First-principles data

We ran DFT (PBEsol) on scheelite strontium tungstate [I4$_{1}$/a, no. 88] (uniaxial strain ∥ [110]: -1.5%) (remark: without LO-TO splitting) and found that its highest zone-center phonon frequency is 917 cm⁻¹. When unstrained SrWO4 (I41/a) is measured, the highest zone-centre phonon is 921 cm⁻¹ (room-temperature Raman scattering). We ran HSE06 hybrid DFT on hexagonal titanium diboride ((10$\bar{1}$0) biaxial strain, ε = +2.4%) (remark: without LO-TO splitting) and found that its highest zone-center phonon frequency is 921 cm⁻¹. When AgTi$_{2}$ [I4/mmm, no. 139] (uniaxial [100] strain of +2%, laterally clamped) is calculated with GAM (remark: without LO-TO splitting), the highest zone-center phonon frequency is 300 cm⁻¹. When AgCo$_{2}$MnN [P4/mmm, no. 123] is calculated with DFT (PBEsol) (remark: without LO-TO splitting), the highest zone-center phonon frequency is 550 cm⁻¹. We ran r2SCAN meta-GGA on LaLu5WO12 [P1] (remark: without LO-TO splitting) and found that its highest zone-center phonon frequency is 797 cm⁻¹. We ran PET-MAD-S 1.6+D3(BJ) (machine-learned potential) on As$_{3}$Ga$_{8}$P$_{4}$Sb [P3m1, no. 156] (remark: without LO-TO splitting) and found that its highest zone-center phonon frequency is 383 cm⁻¹. We ran DFT (PBEsol) on In3AlP4 [R3m] (on the lattice of In3AlAs4) (remark: without LO-TO splitting) and found that its highest zone-center phonon frequency is 382 cm⁻¹. When MoRu$_{2}$ [Cmcm, no. 63] is calculated with DFT (PBEsol) (remark: without LO-TO splitting), the highest zone-center phonon frequency is 226 cm⁻¹. We ran SevenNet-l3i5 (machine-learned potential) on Zr2S [P-3m1] (remark: without LO-TO splitting) and found that its highest zone-center phonon frequency is 363 cm⁻¹. When HgS$_{4}$Te$_{2}$Zn$_{5}$ [R3, no. 146] is calculated with r2SCAN meta-GGA (remark: without LO-TO splitting), the highest zone-center phonon frequency is 312 cm⁻¹. We ran HSE06 hybrid DFT on Lu$_{2}$NiRh [P4/mmm, no. 123] (remark: without LO-TO splitting) and found that its highest zone-center phonon frequency is 156 cm⁻¹. We ran PET-OMAD-S (machine-learned potential) on AlAsIn$_{4}$P$_{4}$ [Imm2, no. 44] ((010) biaxial strain, ε = +1.5%) (remark: without LO-TO splitting) and found that its highest zone-center phonon frequency is 380 cm⁻¹. We ran DFT-LDA on GeS$_{4}$Sb$_{2}$ [R$\bar{3}$m, no. 166] ((0001) biaxial strain, ε = -3%) (remark: without LO-TO splitting) and found that its highest zone-center phonon frequency is 308 cm⁻¹. When As$_{2}$AuBa$_{2}$Li [P$\bar{6}$m2, no. 187] is calculated with r2SCAN meta-GGA (remark: without LO-TO splitting), the highest zone-center phonon frequency is 340 cm⁻¹. When HfS$_{6}$TiZr [P312, no. 149] is calculated with r2SCAN+D3(BJ) (remark: without LO-TO splitting), the highest zone-center phonon frequency is 341 cm⁻¹. When Rb2ZnCl2Br2 [I4/mmm] is calculated with DFT (PBEsol) (remark: without LO-TO splitting), the highest zone-center phonon frequency is 196 cm⁻¹. When NbPtSi2 [P4/nmm] (on the lattice of NbNiSi2) is calculated with r2SCAN meta-GGA (remark: without LO-TO splitting), the highest zone-center phonon frequency is 418 cm⁻¹. When hexagonal tungsten carbide [P$\bar{6}$m2, no. 187] (uniaxial strain ∥ [0001]: +1.6%) is calculated with r2SCAN meta-GGA (remark: without LO-TO splitting), the highest zone-center phonon frequency is 604 cm⁻¹. We ran DFT (PBEsol) on Li$_{2}$SSc$_{2}$Te$_{3}$ [C2, no. 5] (constrained to the Li$_{2}$In$_{2}$STe$_{3}$ lattice) (remark: without LO-TO splitting) and found that its highest zone-center phonon frequency is 333 cm⁻¹. We ran GFN1-xTB (tight binding) on ordered Sn$_{0.6}$Si$_{0.3}$Ge$_{0.1}$ [R3m, no. 160] (remark: without LO-TO splitting) and found that its highest zone-center phonon frequency is 373 cm⁻¹. We ran PET-OMAD-S (machine-learned potential) on C$_{4}$V$_{4}$W [I4/m, no. 87] (remark: without LO-TO splitting) and found that its highest zone-center phonon frequency is 729 cm⁻¹. When CsRbLi2Zn2O4 [C222] (-2% uniaxial strain along [001]) is calculated with DFT (PBEsol) (remark: without LO-TO splitting), the highest zone-center phonon frequency is 566 cm⁻¹. We ran DFT (PBEsol) on S$_{4}$SnTi [I$\bar{4}$, no. 82] (remark: without LO-TO splitting) and found that its highest zone-center phonon frequency is 420 cm⁻¹. When Ta2CSb [P63/mmc] is calculated with HSE06 hybrid DFT (remark: without LO-TO splitting), the highest zone-center phonon frequency is 640 cm⁻¹. When SrCu2 [P6/mmm] is calculated with BEEF-vdW (remark: without LO-TO splitting), the highest zone-center phonon frequency is 153 cm⁻¹. We ran DFT (PBEsol) on CCuNb$_{2}$S$_{2}$ [P3m1, no. 156] ((11$\bar{2}$0) biaxial strain, ε = -1.5%) (remark: without LO-TO splitting) and found that its highest zone-center phonon frequency is 665 cm⁻¹. We ran r2SCAN meta-GGA on AsGaInN [R3m, no. 160] ((0001) biaxial strain, ε = -3%) (remark: without LO-TO splitting) and found that its highest zone-center phonon frequency is 573 cm⁻¹. When C$_{3}$N$_{6}$Y$_{2}$ [C2/m, no. 12] ((001) biaxial strain, ε = -1.5%) is calculated with HSE06 hybrid DFT (remark: without LO-TO splitting), the highest zone-center phonon frequency is 2138 cm⁻¹. When LaRu2Si2N [I4/mmm] (+3% uniaxial strain along [110], other dimensions held) is calculated with PET-OMat-S (machine-learned potential) (remark: without LO-TO splitting), the highest zone-center phonon frequency is 922 cm⁻¹. We ran HSEsol on CuMg$_{3}$Rh$_{2}$ [Cmmm, no. 65] (remark: without LO-TO splitting) and found that its highest zone-center phonon frequency is 343 cm⁻¹. When nitrogen [P4$_{2}$/mnm, no. 136] (2 GPa) is calculated with HSE06+D3 (remark: without LO-TO splitting), the highest zone-center phonon frequency is 2563 cm⁻¹. Measurements on N2 (Pa-3) at ambient pressure find a highest zone-centre phonon of 2328 cm⁻¹ (Raman). We ran DFT (PBEsol) on Ga$_{2}$Hf$_{3}$Ru [P4/mmm, no. 123] (remark: without LO-TO splitting) and found that its highest zone-center phonon frequency is 183 cm⁻¹.